La1 Ni1 P2 V1 (space group I-4m2), calcium substitutional on lanthanum, substituted fraction x = 1/5
functional: DFT-r2SCAN
substitution energy: 0.80 eV

WP2 (space group C2/m)
functional: DFT-HSE06
calculated band gap: 0.00 eV
experiment: WP2 (Cmc21): band gap 0 eV (a metal, no gap)

Mo1 Ta1 (space group P4/nmm), (100) facet, 6.4 Å thick film
functional: HSE12s
remark: doubtful
density of states within about 0.2 eV of the Fermi level: 0.731 states/eV per atom

Co2 Pt1 Rh1 (space group I-4m2), (100) facet, 3.7 Å thick film
functional: optB88-vdW
work function: 4.91 eV